First-principles data

MgNiCuZn [F-43m] / r2SCAN meta-GGA (remark: without LO-TO splitting) / highest-frequency Γ mode without LO–TO splitting 315 cm-1
tetragonal MnBeZn2O4 [I-42m, No. 121], [110] axis strained uniaxially by -0.8% / CAM-B3LYP (remark: without LO-TO splitting) / highest-frequency Γ mode without LO–TO splitting 662 cm-1
BaVN3 [Cmcm], at 4 GPa / DFT (PBEsol) (remark: without LO-TO splitting) / highest-frequency Γ mode without LO–TO splitting 1227 cm-1
NiPd2Zn [Fm-3m] / HSE06 hybrid DFT (remark: without LO-TO splitting) / highest-frequency Γ mode without LO–TO splitting 215 cm-1
rhombohedral Sn4SSeTe2 [R3m, No. 160] / DFT (PBEsol) (remark: without LO-TO splitting) / highest-frequency Γ mode without LO–TO splitting 189 cm-1
orthorhombic SO2 [P212121, No. 19], 8 GPa / PET-OMat-S+D3(BJ) (machine-learned potential) (remark: without LO-TO splitting) / highest-frequency Γ mode without LO–TO splitting 1236 cm-1 [observed: SO2 (Aea2) at ambient pressure: highest zone-centre phonon = 1322 cm⁻¹ (infrared absorption)]
CoNiAl2 [Cm] / DFT (PBEsol) (remark: without LO-TO splitting) / highest-frequency Γ mode without LO–TO splitting 394 cm-1
trigonal Ti3S2Se4 [P3m1, No. 156], -1% isotropic strain within the (0001) plane / rVV10 (remark: without LO-TO splitting) / highest-frequency Γ mode without LO–TO splitting 348 cm-1